Calculated properties

r2SCAN predicts that BaSr2Hf3O9 (P-3m1) (on the lattice of BaSr2Ti3O9) has an avg. NN distance rNN of 2.127 angstrom and a ⟨dNN⟩ (Hf site, 6-fold coordination) of 1.971 angstrom.
LDA predicts that CoPt2Ni (P3m1) (+1.5% biaxial strain in the (0001) plane) has a near-Fermi-level density of states (DOS, window half-width ≈ 0.2 eV) of 1.202 states/eV per atom, a mean magnitude of the group velocity on the Fermi surface of 3.044 10⁵ m/s, a spin polarization ratio near the Fermi energy of -63.82 % and a maximum spin magnetic moment on a single atom of 1.914 μ_B.
MACE-MPA-0+D3(BJ) (machine-learned potential) predicts that Zn2Mg5O7 (C2/m) (+3% isotropic strain within the (100) plane) has an atomic volume of 9.9 Å3/atom.
SevenNet-l3i5 (machine-learned potential) predicts that perovskite TiFeO3 (Pnma) (+1% biaxial strain in the (100) plane) (remark: not the ground state) has an elastic strain energy of 1.678 meV per atom and an average in-plane stress (σxx + σyy)/2 (tensile > 0) of 2.566 GPa.
PBEsol predicts that NiCoSi2 (P4/mmm) has a density ρ of 6.723 g/cm^3, an avg. NN distance rNN of 2.399 angstrom, a lattice constant a of 2.778 angstrom, a c of 5.561 angstrom and a ⟨dNN⟩ (Ni site, 14-fold coordination) of 2.575 angstrom.
optB88-vdW gives TiAs (Fm-3m) (-3% isotropic strain within the (001) plane) a near-Fermi-level density of states (DOS, window half-width ≈ 0.2 eV) of 0.771 states/eV per atom, a mean magnitude of the group velocity on the Fermi surface of 4.385 10⁵ m/s, an elastic strain energy of 32.37 meV per atom and an average in-plane stress (σxx + σyy)/2 (tensile > 0) of -10.70 GPa.
PBE gives InSb (Pmmn) (under uniaxial strain of -3% in the [010] direction) an atomic volume of 28.4 Å3/atom. In the lab, unstrained InSb (F-43m) shows a volume of 33.98 Å³/atom (diffraction).
PBE0 gives PbLi2Sn (Fm-3m) (+1.5% shear strain between [110] and [001]) a calculated E_gap of 0.00 eV.
r2SCAN gives Be3HgS2Se2 (Pmm2) (+1% isotropic strain within the (010) plane) an elastic strain energy of 1.810 meV per atom and an average in-plane stress (σxx + σyy)/2 (tensile > 0) of 1.630 GPa.
PBE predicts that WMoGeSi3 (Amm2) (+3% uniaxial strain along [100]) (remark: doubtful) has a near-Fermi-level density of states (DOS, window half-width ≈ 0.2 eV) of 0.109 states/eV per atom.
PET-OMat-S+D3(BJ) (machine-learned potential) gives WMoSe4 (Pmmn) (+1% biaxial strain in the (010) plane) an atomic volume of 20.2 Å3/atom.
SevenNet-l3i5 (machine-learned potential) predicts that RuTiLa2O6 (P4/mmm) has an atomic volume of 12.6 Å3/atom.